Experiment gives Sr2CoGe2O7 (P-421m) a saturation moment per atom of 0.275 μB (in a saturating field, along c, 1.4 K, pulsed-field magnetization). PBE+U gives Sr₂CoGe₂O₇ [P-42₁m] a net moment of 0.00 μB per atom.
DFT-LDA gives MnCu₄In [F-43m] (moments aligned in the same direction) a net moment of 0.65 μB per atom.